formula & symmetry & method & remark & result & expt. \\
\hline
KOH & P2_1/c, #14 & HSE06 hybrid DFT & - & computed min. direct gap 5.62 eV & - \\
Li3Mn4O8 & P4_32_12, #96 & r2SCAN+U & - & computed min. direct gap 1.30 eV & - \\
Ag3SbS4 & C2, #5 & r2SCAN+rVV10 & - & computed min. direct gap 0.73 eV & - \\
CaTiTeO6 & P312, #149 & HSE06 hybrid DFT & - & computed min. direct gap 4.59 eV & - \\
MgGeV2O8 & C2/m & HSE06 hybrid DFT & - & computed min. direct gap 5.04 eV; ρ 3.86 g/cc; E_hull (compound itself excluded from the hull) 29 meV per atom & - \\
V2O3 & C2/c & r2SCAN+U & - & computed min. direct gap 0.87 eV & band gap 0.6 eV (at an unstated temperature) \\
MgPdO3 & R-3, #148 & HSE06 hybrid DFT & - & computed min. direct gap 3.48 eV & - \\
CsThCuPo3 & Cmcm & HSE06 hybrid DFT & - & computed min. direct gap 1.53 eV; computed Eg (with SOC) 0.84 eV & - \\
zircon-type HoVO4 & - & HSE06 hybrid DFT & 4f levels left out & computed min. direct gap 4.49 eV & band gap 3.79 eV (optical absorption) \\
Cs2ZrTi3O9 & P63/m & r2SCANh & - & computed min. direct gap 5.39 eV; ρ 4.02 g/cc; E_hull (compound itself excluded from the hull) 4 meV per atom & - \\
V3(PO4)2 & Cmce & HSE06 hybrid DFT & - & computed min. direct gap 3.59 eV; ρ 4.25 g/cc; E_hull (compound itself excluded from the hull) 44 meV per atom & - \\
HgZr(BO3)2 & R-3, #148 & HSE06 hybrid DFT & - & computed min. direct gap 4.84 eV; computed Eg (with SOC) 4.07 eV & - \\